HSE06 run on triclinic double perovskite Sr2MgMoO6 finished: calculated band gap = 3.62 eV; vs observed: optical gap 2.7 eV (at room temperature, from the onset of optical absorption)
TASK run on K2SrCd2S4 (C2/m), constrained to the K2SrZn2S4 lattice finished: calculated band gap = 3.27 eV
HISS run on Sc3InY2N6 (P3m1) finished: calculated band gap = 1.91 eV
optB86b-vdW run on W6RuCo (Pm-3) finished: calculated band gap = 0.00 eV
HSE06 run on NaZr2BiTe2 (R-3m), P = 1.5 GPa finished: calculated band gap = 0.00 eV
r2SCAN0 run on CaC2N2Se2 (C2/c), under uniaxial strain of +2.4% in the [010] direction finished: calculated band gap = 5.05 eV
PBEsol+U run on TiO2-II (Pbcn), -1.2% uniaxial strain along [010] finished: calculated band gap = 2.76 eV; vs observed: TiO2 (Pbcn): band gap 3.18 eV (powder, nanostructure, valence-loss EELS and UV-VIS diffuse reflectance)
HSE06 run on RhAsSe (P213), P = 20 GPa finished: calculated band gap = 1.74 eV
r2SCAN+rVV10 run on FeGeF6 (R-3) (remark: doubtful: the run may have ended in a false, metastable or unconverged electronic or spin state) finished: calculated band gap = 0.00 eV
LDA run on thortveitite (Sc2Si2O7) finished: calculated band gap = 4.48 eV
HSE06 run on WSnS2Se2 (P-3m1) finished: calculated band gap = 0.00 eV
GW (G0W0@r2SCAN) run on Au2GeSSe2 (Cmc21) finished: calculated band gap = 1.81 eV
r2SCAN+D3(BJ) run on O1-NiO2 (P-3m1), under uniaxial strain of +1.5% in the [1-100] direction finished: calculated band gap = 1.12 eV
HSE06 run on TiHfO4 (I41/a), on the lattice of TiGeO4 finished: calculated band gap = 5.25 eV; vs observed: TiHfO4 (orthorhombic, Pbcn): optical gap 3.42 eV (film, annealed, indirect allowed transition, XPS Hf:Ti 0.38:0.62, optical absorption)
rVV10 run on BaCaAg2Te2F2 (P4mm), P = 1 GPa finished: calculated band gap = 1.25 eV
SOGGA run on ordered Al0.25In0.75Se (Pm-3m) finished: calculated band gap = 0.00 eV
HISS run on Nb2ZrTiS4Se4 (C2/m) finished: calculated band gap = 0.00 eV
rMS-RPBEl run on SbGa2NAs2 (Imm2) finished: calculated band gap = 0.00 eV
HSE06 run on ordered AlP0.75Sb0.25 (Amm2), under uniaxial strain of -2.4% in the [100] direction finished: calculated band gap = 0.67 eV
WC run on YLuPdZnO6 (R3) finished: calculated band gap = 1.61 eV
mBJ run on Zn2HfO4 (Imma) finished: calculated band gap = 4.17 eV
LDA run on GaAl2N2Sb (P21), constrained to the GaAl2N2As lattice finished: calculated band gap = 0.85 eV
PBEsol run on ZnC4H4SeS3 (P1) finished: calculated band gap = 2.04 eV
HSE06 run on CuAu-type CuInSe2 finished: calculated band gap = 0.69 eV; vs observed: CuInSe2 (phase not stated): band gap 1.04 eV (bulk)
HSEsol run on C54-TiSi2, -0.8% (100) biaxial strain finished: calculated band gap = 0.00 eV; vs observed: unstrained TiSi2 (face-centred orthorhombic, Fddd): band gap 0 eV (a metal, no gap)
HSE06 run on Zr2NiPb (P21/m) finished: calculated band gap = 0.00 eV
r2SCAN+rVV10 run on BaSrCuO2Se (I4/mmm) finished: calculated band gap = 0.00 eV
HSE06 run on HfZrMoCu (F-43m) finished: calculated band gap = 0.00 eV
r2SCAN run on CuBiS2 (Pnma), P = 4.5 GPa finished: calculated band gap = 0.71 eV; vs observed: CuBiS2 (Pnma) at ambient pressure: band gap 1.65 eV
evGW0@r2SCAN run on RbRhSe2 (R-3m) finished: calculated band gap = 1.52 eV
HSE06 run on NaScO2 (P63/mmc) finished: calculated band gap = 5.65 eV
DD-RSH-CAM run on ZnSiN2 (I-42d), P = 1.5 GPa finished: calculated band gap = 5.36 eV